Simulation summary

According to r2SCAN+rVV10, C$_8$H$_{12}$N$_2$O$_8$Zn (P2$_1$/c) has a band gap pressure coefficient of 83.5 meV/GPa, a calculated bandgap volume deformation potential α$_V$ of -1.71 eV, a calculated V(∂E$_g$^dir/∂V) of -1.79 eV and a K of 20.5 GPa.

At the r2SCAN level, β-sodium tetrathioantimonate shows a band gap pressure coefficient of -32.6 meV/GPa, a calculated bandgap volume deformation potential α$_V$ of 0.81 eV, a calculated V(∂E$_g$^dir/∂V) of 0.81 eV and a K of 24.8 GPa.

At the r2SCAN level, Ba3 Mg1 O8 Si2 (P$\bar{3}$) shows a band gap pressure coefficient of 31.3 meV/GPa, a calculated bandgap volume deformation potential α$_V$ of -3.15 eV, a calculated V(∂E$_g$^dir/∂V) of -3.04 eV and a K of 101 GPa.

At the r2SCAN level, Co1 Ir1 Li2 Si2 Ti2 (P$\bar{4}$m2) shows a band gap pressure coefficient of 0.3 meV/GPa, a calculated bandgap volume deformation potential α$_V$ of -0.05 eV, a calculated V(∂E$_g$^dir/∂V) of -0.31 eV and a K of 172 GPa.

According to r2SCAN, Er1 F1 Mo1 O4 (P2$_1$/c) (remark: 4f levels left out) has a band gap pressure coefficient of 4.8 meV/GPa, a calculated bandgap volume deformation potential α$_V$ of -0.47 eV, a calculated V(∂E$_g$^dir/∂V) of -0.41 eV and a K of 97.7 GPa.

At the r2SCAN level, As1 Cd1 Ga1 S1 (R3m) shows a band gap pressure coefficient of 86.2 meV/GPa, a calculated bandgap volume deformation potential α$_V$ of -5.66 eV, a calculated V(∂E$_g$^dir/∂V) of -5.66 eV and a K of 65.7 GPa.

According to r2SCAN, montebrasite (LiAl(PO$_4$)(OH)) has a band gap pressure coefficient of 63.5 meV/GPa, a calculated bandgap volume deformation potential α$_V$ of -7.34 eV, a calculated V(∂E$_g$^dir/∂V) of -7.58 eV and a K of 116 GPa.

As measured, Ag2CrO4 (Pnma) has a bulk modulus of 52 GPa (powder, 295 K, X-ray diffraction in a diamond-anvil cell to 3.5 GPa). At the r2SCAN level, Ag2CrO4 (Pnma) shows a band gap pressure coefficient of -38.5 meV/GPa, a calculated bandgap volume deformation potential α$_V$ of 2.50 eV, a calculated V(∂E$_g$^dir/∂V) of 1.58 eV and a K of 64.9 GPa.

According to r2SCAN, Al2 O5 Sn1 (Cmcm) has a band gap pressure coefficient of 32.6 meV/GPa, a calculated bandgap volume deformation potential α$_V$ of -6.06 eV, a calculated V(∂E$_g$^dir/∂V) of -6.11 eV and a K of 186 GPa.

According to r2SCAN, CdBeSe2 (Pna21) has a band gap pressure coefficient of 55.2 meV/GPa, a calculated bandgap volume deformation potential α$_V$ of -3.51 eV, a calculated V(∂E$_g$^dir/∂V) of -3.51 eV and a K of 63.6 GPa.

According to r2SCAN+rVV10, K1 Pr1 Te2 (R$\bar{3}$m) (remark: 4f levels left out) has a band gap pressure coefficient of -78.6 meV/GPa, a calculated bandgap volume deformation potential α$_V$ of 2.31 eV, a calculated V(∂E$_g$^dir/∂V) of 1.94 eV and a K of 29.4 GPa.

At the r2SCAN+rVV10 level, HfGe2F8 (C2/m) shows a band gap pressure coefficient of -89.0 meV/GPa, a calculated bandgap volume deformation potential α$_V$ of 2.16 eV, a calculated V(∂E$_g$^dir/∂V) of 3.09 eV and a K of 24.3 GPa.

At the r2SCAN+U+rVV10 level, B3 F12 Fe1 (P6$_3$/m) shows a band gap pressure coefficient of 61.5 meV/GPa, a calculated bandgap volume deformation potential α$_V$ of -1.03 eV, a calculated V(∂E$_g$^dir/∂V) of -1.03 eV, a relative change in magnetic moment per unit volumetric strain, (dM/M)/(dV/V) of 0.00 and a K of 16.8 GPa.

According to r2SCAN+U, CuZnCoF6 (C2/c) has a band gap pressure coefficient of -29.8 meV/GPa, a calculated bandgap volume deformation potential α$_V$ of 2.57 eV, a calculated V(∂E$_g$^dir/∂V) of 2.58 eV, a relative change in magnetic moment per unit volumetric strain, (dM/M)/(dV/V) of 0.04 and a K of 86.3 GPa.

According to r2SCAN, Mg1 Nb2 S4 (Pnnm) has a band gap pressure coefficient of 7.1 meV/GPa, a calculated bandgap volume deformation potential α$_V$ of -0.65 eV, a calculated V(∂E$_g$^dir/∂V) of -0.83 eV and a K of 92.2 GPa.

According to r2SCAN, Ba6 Na2 O17 Ru2 V2 (P6$_3$/mmc) has a band gap pressure coefficient of -11.8 meV/GPa, a calculated bandgap volume deformation potential α$_V$ of 0.93 eV, a calculated V(∂E$_g$^dir/∂V) of 0.83 eV, a relative change in magnetic moment per unit volumetric strain, (dM/M)/(dV/V) of 0.37 and a K of 79.3 GPa.

According to r2SCAN, O2 Sc2 Te1 (I4/mmm) has a band gap pressure coefficient of -0.5 meV/GPa, a calculated bandgap volume deformation potential α$_V$ of 0.05 eV, a calculated V(∂E$_g$^dir/∂V) of -3.91 eV and a K of 95.5 GPa.

At the r2SCAN+U level, Co3 Cr1 La4 O12 (P$\bar{1}$) shows a band gap pressure coefficient of -9.7 meV/GPa, a calculated bandgap volume deformation potential α$_V$ of 1.73 eV, a relative change in magnetic moment per unit volumetric strain, (dM/M)/(dV/V) of 1.31 and a K of 179 GPa.

As measured, CaGeO3 (Pnma) has a bulk modulus of 198 GPa (perovskite, isotropic aggregate). According to r2SCAN, orthorhombic calcium metagermanate perovskite has a band gap pressure coefficient of 57.2 meV/GPa, a calculated bandgap volume deformation potential α$_V$ of -11.4 eV, a calculated V(∂E$_g$^dir/∂V) of -11.6 eV and a K of 199 GPa.

According to r2SCAN, sodium tetrachlorozincate (Pnma) has a band gap pressure coefficient of 52.2 meV/GPa, a calculated bandgap volume deformation potential α$_V$ of -0.99 eV, a calculated V(∂E$_g$^dir/∂V) of -0.99 eV and a K of 19.0 GPa.

According to r2SCAN+U, CaMnO(BO3) (Pnma) has a band gap pressure coefficient of 3.9 meV/GPa, a calculated bandgap volume deformation potential α$_V$ of -0.46 eV, a calculated V(∂E$_g$^dir/∂V) of -1.15 eV, a relative change in magnetic moment per unit volumetric strain, (dM/M)/(dV/V) of 0.14 and a K of 116 GPa.

At the r2SCAN level, Ge1 O5 Sr3 (I4/mcm) shows a band gap pressure coefficient of 39.3 meV/GPa, a calculated bandgap volume deformation potential α$_V$ of -3.43 eV, a calculated V(∂E$_g$^dir/∂V) of -3.43 eV and a K of 87.2 GPa.

According to r2SCAN+U, Ca2 Co1 O6 Sb1 (P2$_1$/m) has a band gap pressure coefficient of 4.6 meV/GPa, a calculated bandgap volume deformation potential α$_V$ of -0.75 eV, a calculated V(∂E$_g$^dir/∂V) of -0.60 eV, a relative change in magnetic moment per unit volumetric strain, (dM/M)/(dV/V) of -0.01 and a K of 163 GPa.

When Fe2TiO4 (spinel, Fd-3m) is measured, the bulk modulus is 147 GPa. At the r2SCAN+U level, ferrous orthotitanate (C2/c) shows a band gap pressure coefficient of -8.9 meV/GPa, a calculated bandgap volume deformation potential α$_V$ of 1.42 eV, a calculated V(∂E$_g$^dir/∂V) of 1.16 eV, a relative change in magnetic moment per unit volumetric strain, (dM/M)/(dV/V) of 0.08 and a K of 159 GPa.